At the r2SCAN level, Rb(HF)F·H2O in Pc shows a density of 2.82 g/cm³, an energy above competing phases of 34 meV/atom and a cohesive energy of 3.56 eV/atom.
At the r2SCAN+U level, F6MoV in P312 shows a magnetic moment of 0.6 μB per atom.
At the r2SCAN level, B2SiW5 in I4/mcm shows a bulk modulus of 323 GPa.
According to HSE06, MgBeZnAs2 in P3m1 has a theoretical band gap of 1.0 eV.
According to r2SCAN+rVV10, FeNiS2 in Pccm has a magnetic moment of 0.0 μB per atom.
At the r2SCAN level, As2Mn3Ru3Si in P-62m shows a magnetic moment of 1.5 μB per atom.
At the PBE level, Ca3CdPb2 in Cmmm shows a density of 6.01 g/cm³, an energy above competing phases of 23 meV/atom, a cohesive energy of 2.55 eV/atom and a states at Fermi level of 0.43 per eV per atom.
According to r2SCAN+U, Co3RuO6 in R3 has a magnetic moment of 0.3 μB per atom.
At the r2SCAN level, MnO6Sr2Tc in I4/m shows a formation energy of -2.5 eV per atom.
At the spin-polarised G0W0 from r2SCAN level, B2MnO6Si in R-3 (start: r²SCAN) shows a margin from the conduction edge up to the lowest empty d level by G0W0 from r2SCAN of 0.19 eV.
At the r2SCAN level, CdLi2Ni5Sn2 in R3m shows a density of 8.06 g/cm³, an energy above competing phases of 74 meV/atom, a cohesive energy of 3.53 eV/atom and a states at Fermi level of 0.58 per eV per atom.
At the r2SCAN level, Co2BeGe2 in Pnma shows a formation energy of -0.1 eV per atom.
According to r2SCAN, SrEuHf2O6 in Cmmm has a volume of 14 Å³ per atom.
According to r2SCAN+rVV10, AsBeTi in P4/nmm has a magnetic moment of 0.0 μB per atom.
At the PBEsol with Hubbard-I f levels level, Eu2HfO5 in Imm2 shows a theoretical gap in the Hubbard-I limit, where it is zero or a 4f level sets it of 3.2 eV.
At the r2SCANh level, lithium persulfide in I4/mcm shows a magnetic moment of 0.0 μB per atom.
According to r2SCAN, L12 Co3V has a magnetic moment of 0.5 μB per atom.
At the r2SCAN+rVV10 level, Cl9K7Rb2 in Amm2 shows a volume of 35 Å³ per atom.
According to r2SCAN, LiScSiO4 in C2/m has a volume of 13 Å³ per atom. Experimentally, LiScSiO4 (Pnma) has a volume of 10.70 Å³/atom (diffraction).
At the HSE06 level, BCsSe3 in P2_1/c shows a theoretical least direct gap of 2.76 eV.
According to r2SCAN, Bi4La4SrTe in I4/mmm has a volume of 37 Å³ per atom.
According to HSE06, N3YZn3 in R-3m has a theoretical band gap of 1.8 eV.
At the r2SCAN+rVV10 level, Br5Ga4Na in Cmcm shows a density of 4.32 g/cm³, an energy above competing phases of 133 meV/atom and a cohesive energy of 2.81 eV/atom.
According to r2SCAN, Sr2GaOsO6 in P4/mmm has a volume of 12 Å³ per atom.
According to PBE, α-IrV has a density of 14.61 g/cm³, an energy above competing phases of -24 meV/atom, a cohesive energy of 6.89 eV/atom and a states at Fermi level of 0.65 per eV per atom.
According to r2SCAN, F9Nb2 in C2 has a largest atomic moment of 0.41 μB, a magnetisation of 0.00 T and a lead of parallel spins over the best other order of -3 meV per magnetic atom.
According to HSE06, Bi2Cs2MgSr in Pccm has a theoretical band gap of 1.2 eV.
According to r2SCAN+rVV10, AcCl6La in P-1 has a formation energy of -2.9 eV per atom.
At the r2SCAN level, VMoC2 in P63/mmc shows a shear modulus of 191 GPa and a Young's modulus of 480 GPa.
At the r2SCAN+U+rVV10 level, Cl4KMn in P-1 shows a largest atomic moment of 3.79 μB and a magnetisation of 0.30 T.
At the PBE level, Ga4Ir4Sm3 in Immm shows a formation energy of -0.7 eV per atom.
At the r2SCAN level, BRu3Ta in Pm-3m shows a magnetic moment of 0.0 μB per atom.